| formula | space group | system | theory | remark | highest-frequency Γ mode without LO–TO splitting [cm^-1] | lab value |
|---|---|---|---|---|---|---|
| Ti4CrCN4 | #107 | - | SevenNet-l3i5 (machine-learned potential) | without LO-TO splitting | 646 | - |
| Zn3ScInSe6 | #146 | - | SevenNet-0 (machine-learned potential) | without LO-TO splitting | 222 | - |
| La3Rh2NiSn3 | P-62m | - | PBEsol | without LO-TO splitting | 193 | - |
| RhAgPtAl5 | P3m1 | - | MACE-MPA-0 (machine-learned potential) | without LO-TO splitting | 303 | - |
| Sr4Li4AsPBi2 | #187 | - | PET-MAD-S 1.6 (machine-learned potential) | without LO-TO splitting | 408 | - |
| Mg2Zn3S4Se | #44 | - | PET-OMAD-S (machine-learned potential) | without LO-TO splitting | 404 | - |
| HfTi2Zn3 | P4/mmm | - | HSE06 | without LO-TO splitting | 247 | - |
| CrNi6Bi | #123 | - | MACE-MPA-0 (machine-learned potential) | without LO-TO splitting | 241 | - |
| rock-salt tantalum carbide | #225 | - | optB88-vdW | without LO-TO splitting | 534 | - |
| TaRuCo2 | #123 | -1.2% uniaxial strain along [100] | BEEF-vdW | without LO-TO splitting | 238 | - |
| sodium monouranate (Na2UO4) | #65 | - | MACE-MPA-0 (machine-learned potential) | without LO-TO splitting | 666 | - |
| Mn2FeAl5 | Amm2 | - | SevenNet-l3i5 (machine-learned potential) | without LO-TO splitting | 403 | - |
| InAlSb2 | R3m | +1% biaxial strain in the (0001) plane | PET-OMAD-S (machine-learned potential) | without LO-TO splitting | 306 | - |
| Mo5Ag3 | #12 | - | PET-OMat-S (machine-learned potential) | without LO-TO splitting | 223 | - |
| Ti3Ni4 | #139 | - | PET-OMat-S (machine-learned potential) | without LO-TO splitting | 268 | - |
| K5AgO2Te | P4/mmm | - | PBEsol | without LO-TO splitting | 535 | - |
| MgFe6As4 | P-6m2 | - | PET-OMat-S (machine-learned potential) | without LO-TO splitting | 324 | - |
| C2H3P | #36 | at 4.5 GPa | PET-OMat-S+D3(BJ) (machine-learned potential) | doubtful: it relaxed to a cell whose proportions differ from the given one's by over 8%; without LO-TO splitting | 2973 | - |
| CaMgCu2Sb2 | P-3m1 | - | MACE-MPA-0 (machine-learned potential) | without LO-TO splitting | 207 | - |
| RhCoInAl | #216 | - | r2SCAN | doubtful: the cells may be in different spin or electronic states, so their differences needn't come from the stated change; without LO-TO splitting | 266 | - |
| Cu3Ga2Sb | #123 | - | PET-OMAD-S (machine-learned potential) | doubtful: it relaxed to a cell whose proportions differ from the given one's by over 8%; without LO-TO splitting | 177 | - |
| C2H4P4 | #9 | at 3 GPa | r2SCAN+D3(BJ) | without LO-TO splitting | 3119 | - |
| Be2Pb5S5Se2 | Cm | - | SevenNet-l3i5 (machine-learned potential) | without LO-TO splitting | 653 | - |
| W16AgAu | #12 | - | PBEsol | without LO-TO splitting | 210 | - |
| GaAlAsSb | Pmc21 | - | PBEsol | without LO-TO splitting | 347 | - |
| C6H8B2Te4 | #2 | - | rVV10 | without LO-TO splitting | 3087 | - |
| MgVO3 | #63 | - | MACE-MPA-0 (machine-learned potential) | without LO-TO splitting | 939 | - |
| Zr2Pd2InP | #122 | - | PET-OMAD-S (machine-learned potential) | without LO-TO splitting | 255 | - |
| SrCoNi3O8 | R-3m | - | r2SCAN | without LO-TO splitting | 636 | - |
| Ni2AgIn2 | #156 | - | PBEsol | without LO-TO splitting | 236 | - |
| Cd2Zn5Te7 | R3m | - | PET-OMAD-S (machine-learned potential) | without LO-TO splitting | 197 | - |
| barium disilicide (BaSi2) | #212 | - | LDA | without LO-TO splitting | 372 | BaSi2 (orthorhombic, Pnma): highest zone-centre phonon = 486 cm⁻¹ (film, Raman microscopy) |